First-principles data

We ran PET-OMat-S+D3(BJ) (machine-learned potential) on triclinic C10H20MgO12 [P-1] (at 1.5 GPa) and found that its volume is 8.0 Å³/atom. Measurements on C10H20MgO12 (P-1) at ambient pressure find a volume of 8.84 Å³/atom (296 K, diffraction).

When triclinic Zn2Mg2HgSTe4 [P1] is calculated with SevenNet-0 (machine-learned potential), the volume is 30.4 Å³/atom.

We ran SevenNet-l3i5 (machine-learned potential) on trigonal BiIn5Ag2Ni2 [P3m1] and found that its volume is 21.7 Å³/atom.

We ran r2SCAN+D3(BJ) on rhombohedral Bi2Sb2STe5 [R3m] (-1% [11-20] uniaxial strain) and found that its volume is 32.0 Å³/atom.

We ran PET-OMat-S (machine-learned potential) on trigonal RuCo2TiSi5 [P3m1] (remark: doubtful: it relaxed to a cell whose proportions differ from the given one's by over 8%) and found that its volume is 14.2 Å³/atom.

We ran rev-vdW-DF2 on monoclinic ordered InSe0.5S0.5 [Cm] and found that its volume is 25.3 Å³/atom.

We ran revTPSS on CoVAl [I4mm] and found that its volume is 12.1 Å³/atom.

When rhombohedral Al2Y2Sc3N7 [R3m] is calculated with r²SCAN, the volume is 11.4 Å³/atom.